DFT results

Calculations on SnSiGeO6 (P1, no. 1) ((001) biaxial strain, ε = -3%) with rev-vdW-DF2 yield a calculated E_g (direct) of 3.171 eV.
With PET-OMAD-S (machine-learned potential), we obtain for Hf5Al2C3 (R-3m, no. 166) ((0001) biaxial strain, ε = +1.5%) a mean atomic volume of 15.8 A^3/atom.
Calculations on Sr2Nb2O7 (Cmc21) with PET-OMAD-S (machine-learned potential) yield a mean atomic volume of 13.7 A^3/atom. Measurements on Sr2Nb2O7 (Cmc21) find a volume of 13.58 Å³/atom (diffraction).
With GFN1-xTB (tight binding), we obtain for B6N5P (Cm) a mean atomic volume of 10.6 A^3/atom.
Calculations on NaSbN2 (R-3m, no. 166) with DFT-PBEsol yield a total (electronic + ionic) dielectric constant of 14.6.
With PET-OMat-S (machine-learned potential), we obtain for a 2D sheet of MoSSe (-1.5% in-plane biaxial strain) a strain energy of 6.027 meV/atom and a mean normal membrane stress (tension positive) of -2.135 N/m.
Calculations on Li2TeO3 (C2/c) (-3.6% biaxial strain in the (001) plane, other dimensions held) with PBE+D3(BJ) yield a calculated band gap E_g of 3.14 eV.
With DFT-r2SCAN, we obtain for ScGaAl2P4 (P4/mmm, no. 123) ((001) biaxial strain, ε = +3%) (remark: doubtful) a strain energy of 17.55 meV/atom.
With PBE+D4, we obtain for In2TeSe (R3m, no. 160) a mean atomic volume of 32.1 A^3/atom.
With DFT-r2SCAN, we obtain for Nb2CN (Pmmm, no. 47) (P4/mmm-type ordering) a D(E) averaged from about 0.4 eV below to about 0.4 eV above E_F of 0.432 states/eV per atom.
Calculations on 4H-SiC (P63mc starting geometry (form 1)) with PET-OMAD-S (machine-learned potential) yield an energy per atom referenced to the R3m structure of 0.44 meV/atom.
Calculations on Ba2Hf7O16 (R-3, no. 148) with HSE06@PBE yield a calculated band gap E_g of 5.85 eV.